Calculations on Ba2HfWO7 [Ama2] with r2SCAN+rVV10 yield a lowest Γ-point optical vibrational wavenumber of 50 1/cm, a max. Gamma-point phonon frequency (incl. LO/TO splitting) of 880 1/cm and an average polar-mode frequency ⟨ω⟩ of 111 1/cm. With HSE06, we obtain for Tl4Sn2SiO3(PO4)2 [P21] a calculated minimum vertical gap between the valence and conduction bands of 3.21 eV. In experiments on LiYF4 (I41/a), the volume is 11.93 Å³/atom (diffraction). Calculations on tetragonal lithium yttrium fluoride [P4/nbm, tetragonal] with r²SCAN yield an atomic volume of 11.7 Å³ per atom. With r²SCAN, we obtain for tetragonal calcium platinum silicide (CaPtSi3) [I4mm, tetragonal] a phonon-limited resistivity at 300 K along the most conductive direction (r2SCAN) of 21.70 μΩ cm, a ρ_max/ρ_min over crystal directions in r2SCAN of 1.31, a resistivity due to phonon scattering at 77 K, calculated with Ziman's formula of 2.93 μΩ cm, a phonon-limited temperature coefficient of resistivity α (r2SCAN, 300 K) of 0.39 % per K, a Drude momentum relaxation time at T = 300 K calculated with r²SCAN of 8.9 fs and an intraband plasma energy at the r2SCAN level of 4.82 eV. Calculations on orthorhombic calcium scandium sulfide (CaSc2S4) [Cmcm, orthorhombic] with r2SCAN+rVV10 yield a dn_avg/dP of 10.19 10⁻³ per GPa, a largest stress-optical coefficient of 7.21 per TPa, a max. AOFM for longitudinal acoustic waves of 5.69 10⁻¹⁵ s³/kg and a maximum Brillouin figure of merit n⁷p²/(ρv) of 597 10⁻⁹ m² s/kg. Calculations on trigonal magnesium gallium sulfide [P-3m1, trigonal] with optB86b-vdW yield a ρ_calc of 3.31 g cm⁻³. With rev-vdW-DF2, we obtain for tetragonal lead diselenide [I4/mcm, tetragonal] an atomic volume of 27.1 Å³ per atom. Calculations on Ti2ReIr [Fm-3m] with r²SCAN yield a phonon-limited resistivity at 300 K along the most conductive direction (r2SCAN) of 7.10 μΩ cm, a ρ_max/ρ_min over crystal directions in r2SCAN of 1, a ρph(77 K) from Ziman's formula with r2SCAN of 0.71 μΩ cm, a phonon-limited temperature coefficient of resistivity α (r2SCAN, 300 K) of 0.40 % per K, an electron mean free time in the Drude model at 300 K of 58.5 fs and an intraband plasma energy at the r2SCAN level of 3.43 eV. Calculations on tetragonal intermetallic VBe [P4/mmm, tetragonal] with r²SCAN yield a formation enthalpy of 0.01 eV atom⁻¹. Calculations on K2ZnGeS4 [P42/nnm] with r2SCAN+rVV10 yield a calculated Kane energy EP of the lowest direct interband transition of 0.00 eV. Calculations on trigonal InGeI4F2 [P3, trigonal] with r2SCAN+rVV10 yield a ρ_calc of 4.61 g cm⁻³, a ΔE vs. competing phases of 95 meV/atom and a cohesive energy of the solid of 2.89 eV atom⁻¹. With DD-RSH-CAM with spin-orbit coupling, we obtain for cubic thallium hexachlorostannate [Fm-3m, cubic] a calculated band gap of 4.56 eV.